How well do first-principles methods describe TmCu2Ge2 (I4/mmm)?

Volume
- experiment: 16.46 Å³/atom (diffraction)
- calculated, r2SCAN+rVV10: 16.09 Å³/atom
- calculated, r2SCAN: 16.29 Å³/atom